First-principles data

We ran vdW-DF3-opt1 on the (010) surface of La2STe2 (Cmc21) (8.8 Å film) and found that its electron affinity is 2.9 eV.
We ran DFT-LDA on a germanium atom occupying an aluminum lattice site (GeAl) (site 1 of 2) in α′-AlH₃ (1 in every 18 substituted) and found that its theoretical widest gap near the Fermi level is 1.676 eV and its theoretical gap between filled and empty levels is 0.000 eV. In experiments on undoped AlH3 (R-3c), the optical gap is 3.72 eV (powder, UV-vis diffuse reflectance absorption edge).
When a (100) film of Sc₆CN₂ (thickness ≈ 14 Å, indices referred to the ordered cell, Al substituted for the outermost Sc) is calculated with DFT-LDA, the work function is 4.2 eV.
When a silicon atom occupying a sulfur lattice site (SiS) (site 1 of 3) in 6H-ZnS (1 in every 24 substituted) is calculated with HSE06 hybrid DFT, the theoretical gap between filled and empty levels is 0.000 eV.